formula & symmetry & system & measured & method & result \\
\hline
Ni7Ge & P-6m2 & +1.2% biaxial strain in the (0001) plane & - & r²SCAN & net magnetic moment 0.50 μB/atom \\
Y3MnAl3Si2 & P-62m, no. 189 & - & - & optPBE-vdW & net magnetic moment 0.20 μB/atom \\
L12 Fe3Pt & - & biaxially strained by +1% in the (111) plane & unstrained Fe3Pt (Pm-3m): volume = 14.49 Å³/atom (diffraction) & GGA-PBEsol & volume 12.6 Å³/atom \\
YPd2Ge2 & I4/mmm, no. 139 & - & - & AM05 & density of states within about 0.2 eV of the Fermi level 0.508 states/eV per atom \\
Fe2PdNi6 & C2/m, no. 12 & - & - & EAM (force field) & lowest optical phonon at the zone centre (negative if imaginary) 97.56 cm⁻¹ \\
Gd2Zn2In & P4/mbm, no. 127 & - & - & HSE12s & computed band gap 0.00 eV \\
Ti2W2C3 & R3m, no. 160 & - & - & GGA-PBEsol & formation energy -0.44 eV/atom \\
B2AsSb & R3m, no. 160 & - & - & r2SCAN+SOC & volume 15.9 Å³/atom \\